formula  symmetry  system  functional  atomic volume [Å^3/atom]  experiment
MgCdTe2  P-421m  -  r2SCAN+rVV10  27.9  -
K3DyF6  P21/c  -  r²SCAN  18.5  -
CsFeMoO5  Pnma  -  r²SCAN  21.1  -
LaRhB  Cmmm  -  r²SCAN  17.8  -
AcInTeSe  I-4m2  -  rev-vdW-DF2  35.5  -
TaMo4C  P213  -  r²SCAN  14.3  -
LaN  P63/mmc  -  r²SCAN  17.9  LaN (Fm-3m): volume = 18.50 Å³/atom (diffraction)
Fe2CrO6  R3m  -  r2SCAN+U  13.1  -
PtAl4Ge  I41/amd  treated as non-magnetic  r²SCAN  17.8  -
Sr4Tc5O15  R-3m  -  r²SCAN  12.5  -
LiBiSe2  Fd-3m  -  r2SCAN+rVV10  23.9  -
NaMn6N9  P-62m  -  r²SCAN  12.5  -
NaMnMoO4F  C2/c  -  r2SCAN+U  14.9  -
SnGe2O5  P-3  -  r2SCAN+rVV10  12.6  -
LaGa3O6  C2/c  -  r²SCAN  12.1  -
MnNiAl  I4mm  -  r²SCAN  12.9  -
Rh5As2  R-3  -  r2SCAN+rVV10  15.4  -
Ac2O2Se  I4/mmm  -  r2SCAN+rVV10  22.4  -
Fe3IrO6  Ia-3  -  r2SCAN+U  10.6  -
La2PdIrO6  P21/c  -  r²SCAN  13.1  -
Ru2Ag3As5  I4/mmm  -  r2SCAN+rVV10  17.4  -
PAt3O4  Fdd2  -  r2SCAN+rVV10  27.7  -
VPd2  C2/c  -  r²SCAN  14.5  VPd2 (Immm): volume = 14.18 Å³/atom (diffraction)
Al2Si  P21/m  treated as non-magnetic  r²SCAN  17.9  -
V3O4  C2/c  -  r2SCAN+U  10.6  -
Pb2MnO3  Pmmn  -  r2SCAN+U+rVV10  17.8  -
Cu2ThO4  P42/nnm  -  r2SCAN+U  12.4  -
Sr3AlWN5  P1  -  r²SCAN  16.3  -
VB2O4  Pccn  -  r2SCAN+U  8.3  -
Bi2Sn2Te5  P-3m1  -  r2SCAN+rVV10  34.1  -
LaMgGaTe4  I-4  -  r2SCAN+rVV10  31.9  -
VPt2Sb3  P63/mmc  -  r2SCAN+rVV10  20.7  -